Computed values

| compound | space group | method | result | experimental value |
|---|---|---|---|---|
| ordered KO3Br0.5Cl0.5 | R3m, no. 160 | LDA | computed energy band gap 4.24 eV | - |
| perovskite KMgF3 | Pm-3m | PET-OMAD-S (machine-learned potential) | average lattice thermal conductivity at 300 K 5.670 W/(m·K); average lattice thermal conductivity of the isotopically pure crystal at 300 K 5.718 W/(m·K) | thermal conductivity 10 W/(m K) (295 K) |
| ZnGeN2 | R-3m, no. 166 | LDA | bulk modulus 231 GPa | - |
| Al3P2As | I-4m2, no. 119 | PET-OMat-S (machine-learned potential) | average volume per atom 21.7 Å3/atom | - |